(1 1 0)-oriented intermetallic Ti4WCo3 surface in P4/mmm, No. 123, 10.7-Å-thick slab; r2SCAN+rVV10; density of states within about 0.2 eV of the Fermi level 0.861 states/eV per atom
radium strontium platinum oxide (Ra2SrPtO6) in Fm-3m, No. 225, (1 1 0) surface plane, 6.1-Å-thick slab; r2SCAN; density of states within about 0.2 eV of the Fermi level 1.050 states/eV per atom
(1 1 0)-oriented intermetallic MnPtCuAl surface in F-43m, No. 216, 8.5-Å-thick slab; vdW-DF-cx; density of states within about 0.2 eV of the Fermi level 0.449 states/eV per atom; spin polarisation near the Fermi level -20.76 %; largest spin moment on one atom 3.930 μB
V3Cr4 in R3m; r2SCAN; density of states within about 0.2 eV of the Fermi level 0.692 states/eV per atom
scandium copper silicide (ScCu2Si) in Cmcm, No. 63, (0 0 1) surface plane, 9.5-Å-thick slab; PBEsol; density of states within about 0.2 eV of the Fermi level 0.345 states/eV per atom
ruthenium aluminum boride (Ru3Al2B2) in Cmmm, No. 65; vdW-DF3-opt2; density of states within about 0.2 eV of the Fermi level 0.401 states/eV per atom
(11-20)-oriented intermetallic CoCuSnBi surface in P3m1, No. 156, 6.1-Å-thick slab; r2SCAN+rVV10; density of states within about 0.2 eV of the Fermi level 0.782 states/eV per atom
intermetallic YSn3, thin film exposing the (111) face, ~11 Å thick, outermost Sn replaced by Ga; AM05 (remark: doubtful); density of states within about 0.2 eV of the Fermi level 0.507 states/eV per atom
intermetallic Cu3In in I4/mmm, No. 139; mBEEF; density of states within about 0.2 eV of the Fermi level 0.264 states/eV per atom; mean Fermi velocity 12.86 10⁵ m/s
Pt2AuZn6 in C2/m, (010) surface, 3.8 Å film; r2SCAN; density of states within about 0.2 eV of the Fermi level 0.306 states/eV per atom
Sr2Ag2In, (101) film, about 9 Å thick (on the ordered crystal's own axes), with Ba for the outermost Sr; HISS; density of states within about 0.2 eV of the Fermi level 0.521 states/eV per atom
(1 1 0)-oriented intermetallic Ti8Ir2Ga surface in C2/m, No. 12, 4.1-Å-thick slab; PBEsol; density of states within about 0.2 eV of the Fermi level 1.311 states/eV per atom
(1 0 0)-oriented intermetallic PdAu2Zn6 surface in C2/m, No. 12, 12.5-Å-thick slab; r2SCAN; density of states within about 0.2 eV of the Fermi level 0.315 states/eV per atom
intermetallic Ni2CuAl2 in R3m, No. 160; HSE06; density of states within about 0.2 eV of the Fermi level 0.299 states/eV per atom
YMn2Ge2 in I4/mmm; BEEF-vdW; density of states within about 0.2 eV of the Fermi level 0.568 states/eV per atom; spin polarisation near the Fermi level -28.06 %; largest spin moment on one atom 2.089 μB [lab value: ordered moment = 2.23 μB (for Mn, 2 K, neutron powder diffraction)]
(1 0 1)-oriented Ta4GeSi surface in P4/mcc, No. 124, 7.9-Å-thick slab; r2SCAN; density of states within about 0.2 eV of the Fermi level 0.729 states/eV per atom